First-principles data

Compound, Symmetry, System, Theory, Electron work function [eV], measured
(001) NbGa surface, #141, 19.7 Å thin film, TM, 4.05, -
(100) Ag2Cu5 surface, #139, 6.9 Å thin film, HSE06, 4.08, -
La3RhAl3Ge2, P-62m, "(10-10) surface, 6.2 Å film", PBEsol, 3.02, -
(0001) BaPb3 surface, #166, 22.9 Å thin film, PBEsol, 3.18, -
palladium (Pd), #166, "(0001)-oriented surface, 4.5 Å thin film", r²SCAN, 5.24, Pd (Fm-3m): work function 5 eV (photoelectric)
Hf4ZrS8Te2, -, "P_{S} (site 2 of 4) in a sheet, substituted fraction x = 1/24", r²SCAN, 5.67, -
(11-20) SrCa2Zn2Ga2 surface, #166, 6.7 Å thin film, r²SCAN, 3.18, -
vanadium ditelluride (VTe2), #160, "free-standing 2D crystal, N = 4 layers", rev-vdW-DF2, 5.20, "VTe2 (P-3m1): work function 4.7 eV (film, 1 layer, (001) face, 300 K, synchrotron photoemission)"
(10-11) IrRh2In4 surface, #166, 7.7 Å thin film, r²SCAN, 4.11, -
(10-10) ReB2-type tungsten diboride surface, -, 5.0 Å thin film, PBEsol, 4.55, -
Ta2Mo3, R-3m, "(0001) surface, 4.6 Å film", PBEsol, 3.70, -
La2Cu3Al, P63/mmc, "(10-10) surface, 4.8 Å film", vdW-DF2, 1.88, -
TaMoSe4, #6, "free-standing 2D crystal, N = 3 layers", r2SCAN+D3(BJ)-ATM+SOC, 5.62, -
(001) FePt2Ni6 surface, #12, 21.6 Å thin film, HSE06, 4.71, -
(10-10) TiMoC2 surface, #166, 5.3 Å thin film, BEEF-vdW, 4.39, -
(101) Mg4La3 surface, #139, 10.3 Å thin film, r²SCAN, 3.21, -
Mg5Pt6Al, Immm, "(001) surface, 6.2 Å film", PBEsol, 4.21, -
YPdBC, -, "(100) surface slab, ca. 9 Å thick, in the ordered crystal's own setting", PBEsol, 3.77, -
(10-10) Sc4Pd2AuGa surface, #166, 4.0 Å thin film, PBEsol, 3.35, -
BaFeSi3, -, "(100) surface slab, ca. 8 Å thick, in the ordered crystal's own setting", vdW-DF-cx, 2.96, -
(100) VPd surface, #62, 9.2 Å thin film, PBEsol, 4.67, -
(010) Sr2AuIn3 surface, #8, 9.7 Å thin film, r2SCAN+SOC, 3.66, -
(110) Sc2HfIn surface, #123, 4.6 Å thin film, r2SCAN+SOC, 3.72, -
(11-20) Ag3Cu2Al3 surface, #160, 5.7 Å thin film, BEEF-vdW, 4.36, -